In2GaN2As (#156) | PBEsol | calculated bandgap energy 0.00 eV
wurtzite GaAs, (10-10)-oriented surface, 3.4 Å thick film | PBEsol | calculated bandgap energy 1.84 eV; vs experiment: bulk GaAs (phase not stated): band gap = 1.4 eV (n+ layer, rounded value)
Li2AgAlN2 (#31), (100)-oriented surface, 8.0 Å thick film | HSE06@PBE (remark: doubtful: the cells may differ in a second way, such as a distortion that only some of them made, so their differences needn't come from the stated change) | calculated bandgap energy 2.14 eV
α-quartz SiO2, (0001)-oriented surface, 5.5 Å thick film | PBE | calculated bandgap energy 3.58 eV; vs experiment: bulk SiO2 (hexagonal, P3121): band gap = 8.9 eV (direct)
Pb2SSe (#129), (100)-oriented surface, 6.4 Å thick film | PBEsol | calculated bandgap energy 0.53 eV; vs experiment: bulk PbS0.5Se0.5 (alloy, Fm-3m): band gap = 0.33 eV (300 K)
TaNb2N3 (Amm2), (010) surface, 5.9 Å film | r2SCAN | calculated bandgap energy 0.00 eV
BaSrBiNbO6 (#82) | TPSS | calculated bandgap energy 2.31 eV
Cu3Al2, (001) thin film, ~8 Å slab cut parallel to {210} of the cubic parent structure, with Zn occupying the outermost Al sites | LDA (VWN) | calculated bandgap energy 0.00 eV
CoNiGeSi (#26), (010)-oriented surface, 5.8 Å thick film | vdW-DF2 | calculated bandgap energy 0.00 eV
KYSO (P2/m) | PBE | calculated bandgap energy 2.24 eV
Ag4B3C (#187) | r2SCAN | calculated bandgap energy 0.00 eV
BeSnAs2 (R3m), (11-20) surface, 8.0 Å film | HSE06 | calculated bandgap energy 0.93 eV
CdZnSSe (#156) | HSE06@PBE | calculated bandgap energy 1.44 eV; vs experiment: Cd0.5Zn0.5S0.5Se0.5 (wurtzite, P63mc): band gap = 2.45 eV (film, 300 K, optical transmission)
In4AlGaP4As2 (#21) | HSE06 | calculated bandgap energy 1.55 eV
WMoC2 (#164), (10-10)-oriented surface, 10.1 Å thick film | PBE | calculated bandgap energy 0.00 eV; vs experiment: bulk WMoC2 (hexagonal, P-6m2): band gap = 0 eV (a metal, no gap)
Cd2ZnS2Se (#119), (100)-oriented surface, 6.1 Å thick film | HSE06@PBE | calculated bandgap energy 2.46 eV